Q: What does PBEsol give for PtAu [R-3m]?
A: The density of states within about 0.2 eV of the Fermi level is 0.582 states/eV per atom and the mean Fermi velocity is 6.559 10⁵ m/s.

Task: estimate the PBE result for nickel (Ni).
Answer: density of states within about 0.2 eV of the Fermi level 1.694 states/eV per atom, mean Fermi velocity 2.796 10⁵ m/s, spin polarisation near the Fermi level -79.91 % and largest spin moment on one atom 0.669 μB
When Ni (Fm-3m) is measured, the ordered moment is 0.62 μB (for Ni, neutron scattering).